Simulation summary

Q: What does DFT (r2SCAN) give for orthorhombic MgScZn3 in Cmcm?
A: The E_form is -0.29 eV/atom.

Q: What does r2SCAN+rVV10 give for a neutral scandium monovacancy (V_Sc) in tetragonal ScTi2Co3 in P4/mmm (24-atom cell, from the pure elements) (remark: doubtful)?
A: The energy of formation is 3.74 eV.

Q: What does HSE03 give for TiSi2 in P3212?
A: The density of states within about 0.4 eV of the Fermi energy is 0.333 states/eV per atom.

Task: estimate the DFT (PBEsol) result for the (001) surface of MgZnO2 in I41/amd (8.5 Å film).
Answer: E_vac − E_CBM 3.19 eV

Task: estimate the DFT (r2SCAN) result for substitutional tellurium on the selenium site (Te_Se) in tetragonal Tl2HgSnSe4 in I-42m (6.25% Te) (remark: doubtful: the cells may differ in a second way, such as a distortion that only some of them made, so their differences needn't come from the stated change).
Answer: calculated largest E_g near the Fermi energy 0.936 eV and calculated energy of the lowest unoccupied state relative to the highest occupied state 0.936 eV
As measured, undoped Tl2HgSnSe4 (I-42m) has a band gap of 1.26 eV.

Task: estimate the SG4 result for tetragonal Sn3GeSe4 in P4/mmm.
Answer: atomic volume 24.8 A^3/atom

Task: estimate the hybrid DFT (HSE06) result for substitutional copper on the titanium site (Cu_Ti) in B2 TiRu in Pm-3m (12.5% Cu).
Answer: density of states within about 0.4 eV of the Fermi energy 0.447 states/eV per atom

Q: What does DFT (PBEsol) give for orthorhombic Cd3Se2Te in Fdd2?
A: The atomic volume is 30.0 A^3/atom.